First-principles data

Crystal; Symmetry; Case; Theory; Result; experiment
Nb2Ta5; R-3m; on the lattice of Nb2W5; r²SCAN; computed band gap 0.00 eV; -
C6HBr2N3O6; C2; at 3 GPa; r²SCAN+rVV10; mean atomic volume 12.0 A^3/atom; C6HBr2N3O6 (C2) at ambient pressure: volume = 14.61 Å³/atom (296 K, diffraction)